{"compound": "HfTiS2Se2", "space_group": "Pm, #6", "method": "rVV10", "DOS near EF (about ±0.4 eV) [states/eV per atom]": 0.245}
{"compound": "niobium gallium carbide MAX phase", "method": "HSE06", "DOS near EF (about ±0.4 eV) [states/eV per atom]": 0.315}
{"compound": "YMnAlS4", "space_group": "Imma, #74", "system": "neutral aluminum vacancy, 28-atom supercell", "method": "r2SCAN", "remark": "not the ground state", "DOS near EF (about ±0.4 eV) [states/eV per atom]": 0.196, "spin polarisation of the electronic states near the Fermi level [%]": 99.65, "cell spin magnetic moment [Bohr magnetons]": 17, "largest atomic spin magnetic moment [Bohr magnetons]": 4.004}
{"compound": "Hf2VC3", "space_group": "P-3m1, #164", "system": "carbon-site boron (next to 3 Hf and 3 V), 1/12 substitution", "method": "LAK", "DOS near EF (about ±0.4 eV) [states/eV per atom]": 0.301}
{"compound": "Sc2Co3Pt", "space_group": "P6_3/mmc, #194", "method": "PBEsol", "DOS near EF (about ±0.4 eV) [states/eV per atom]": 1.012, "spin polarisation of the electronic states near the Fermi level [%]": -28.08, "largest atomic spin magnetic moment [Bohr magnetons]": 1.045}
{"compound": "niobium(II) sulfide", "space_group": "P3m1, #156", "system": "niobium-site hafnium, 1/18 substitution", "method": "rev-vdW-DF2", "DOS near EF (about ±0.4 eV) [states/eV per atom]": 0.595}
{"compound": "B2 PdAl", "space_group": "Pm-3m, #221", "system": "palladium-site antimony, 1/16 substitution", "method": "HSE06", "DOS near EF (about ±0.4 eV) [states/eV per atom]": 0.229}
{"compound": "Ru2Rh", "space_group": "P3m1, #156", "method": "LDA", "DOS near EF (about ±0.4 eV) [states/eV per atom]": 0.957}
{"compound": "NbVC", "space_group": "P3m1, #156", "system": "neutral carbon vacancy (next to 6 V), 36-atom supercell", "method": "r2SCAN", "DOS near EF (about ±0.4 eV) [states/eV per atom]": 0.640}
{"compound": "vanadyl molybdate", "space_group": "P4/n, #85", "method": "LDA", "DOS near EF (about ±0.4 eV) [states/eV per atom]": 0.320, "largest atomic spin magnetic moment [Bohr magnetons]": 0.000, "observed": "ordered moment 0.41 μB (for V, 2 K, neutron powder diffraction)"}
{"compound": "Y8C3Se4O", "space_group": "R-3m, #166", "method": "r2SCAN", "DOS near EF (about ±0.4 eV) [states/eV per atom]": 0.251}
{"compound": "SrCoO2Br", "space_group": "Cmcm, #63", "system": "neutral oxygen vacancy, 30-atom supercell", "method": "r2SCAN", "DOS near EF (about ±0.4 eV) [states/eV per atom]": 0.050, "spin polarisation of the electronic states near the Fermi level [%]": -95.51, "cell spin magnetic moment [Bohr magnetons]": 12, "largest atomic spin magnetic moment [Bohr magnetons]": 1.733}
{"compound": "ZrTe2", "space_group": "C2/m", "system": "Bi substituting for Te, 1 in 24", "method": "N12", "DOS near EF (about ±0.4 eV) [states/eV per atom]": 0.375}
{"compound": "ZrTi3V8", "space_group": "P3m1, #156", "method": "HSE06", "remark": "doubtful: it relaxed to a cell whose proportions differ from the given one's by over 8%", "DOS near EF (about ±0.4 eV) [states/eV per atom]": 0.975}
{"compound": "MgScRh4", "space_group": "F-43m", "method": "PBEsol", "DOS near EF (about ±0.4 eV) [states/eV per atom]": 0.861}
{"compound": "Pt2Se3Te", "space_group": "Pm, #6", "system": "neutral platinum vacancy (next to 4 Se and 2 Te), 24-atom supercell", "method": "r2SCAN", "remark": "doubtful: the cell, or its vacuum, may be too small for this result", "DOS near EF (about ±0.4 eV) [states/eV per atom]": 0.326}
{"compound": "BaRhB", "space_group": "P4/nmm, #129", "system": "rhodium-site silver, 1/8 substitution", "method": "r2SCAN+SOC", "DOS near EF (about ±0.4 eV) [states/eV per atom]": 0.605}
{"compound": "La2BiO2", "space_group": "I4/mmm", "system": "Sc substituting for La, 1 in 10", "method": "HSE06", "DOS near EF (about ±0.4 eV) [states/eV per atom]": 0.146}
{"compound": "HfCu4Zn4", "space_group": "I4/mmm, #139", "system": "zinc-site indium, 1/12 substitution", "method": "BLYP", "DOS near EF (about ±0.4 eV) [states/eV per atom]": 0.349}
{"compound": "Ca2YAu3", "space_group": "Cmmm, #65", "method": "HSE12s", "DOS near EF (about ±0.4 eV) [states/eV per atom]": 0.530}
{"compound": "Ta6W5Ru", "space_group": "Immm, #71", "system": "neutral ruthenium-on-tungsten antisite (site 3 of 3), 24-atom supercell", "method": "r2SCAN", "DOS near EF (about ±0.4 eV) [states/eV per atom]": 0.485}
{"compound": "Sc4RuPd2Zn", "space_group": "C2/m", "method": "HSE06", "DOS near EF (about ±0.4 eV) [states/eV per atom]": 0.435}
{"compound": "La4PSe3", "space_group": "I4/mmm, #139", "method": "r2SCAN", "DOS near EF (about ±0.4 eV) [states/eV per atom]": 0.502, "shear modulus (VRH average) [GPa]": 40.21, "aggregate Young's modulus Y (VRH) [GPa]": 102.1, "elastic tensor component C11 [GPa]": 179.6, "elastic tensor component C12 [GPa]": 21.58, "elastic tensor component C13 [GPa]": 21.87}
{"compound": "V4C2Si", "space_group": "Cmcm", "system": "Sb substituting for Si, 1 in 6", "method": "HSE06", "DOS near EF (about ±0.4 eV) [states/eV per atom]": 0.421}
{"compound": "LaAg2Sn2", "space_group": "I4/mmm, #139", "system": "neutral tin vacancy, 25-atom supercell", "method": "HSE06", "DOS near EF (about ±0.4 eV) [states/eV per atom]": 0.302}
{"compound": "HfTi3Al2C2", "space_group": "P3m1, #156", "system": "neutral titanium vacancy (site 1 of 3), 32-atom supercell", "method": "r2SCAN+SOC", "DOS near EF (about ±0.4 eV) [states/eV per atom]": 0.510}
{"compound": "TiNb5Mo6", "space_group": "Immm", "system": "neutral Nb vacancy (site 2 of 3), 24-atom cell", "method": "HSE06", "DOS near EF (about ±0.4 eV) [states/eV per atom]": 0.780}
{"compound": "Li2CuAs", "space_group": "P-3m1, #164", "system": "lithium-site sodium, 1/36 substitution", "method": "PBEsol", "DOS near EF (about ±0.4 eV) [states/eV per atom]": 0.079}
{"compound": "In2PSb", "space_group": "P3m1", "system": "Te substituting for P, 1 in 9", "method": "HSE06", "DOS near EF (about ±0.4 eV) [states/eV per atom]": 0.136}
{"compound": "dinickel silicide", "space_group": "P-62m, #189", "system": "silicon-site arsenic (11-fold site), 1/9 substitution", "method": "BEEF-vdW", "remark": "doubtful: the average over energy may be far from the value at the Fermi level itself, and can even change the other way", "DOS near EF (about ±0.4 eV) [states/eV per atom]": 0.333}
{"compound": "Sb4AsTe7", "space_group": "P-3m1", "system": "Cl substituting for Te (site 4 of 4), 3.57% Cl", "method": "r2SCAN+D3(BJ)", "DOS near EF (about ±0.4 eV) [states/eV per atom]": 0.373}
{"compound": "Ti4NbGa3", "space_group": "I4/mmm, #139", "system": "gallium-site germanium (14-fold site), 1/12 substitution", "method": "r2SCAN", "DOS near EF (about ±0.4 eV) [states/eV per atom]": 0.593}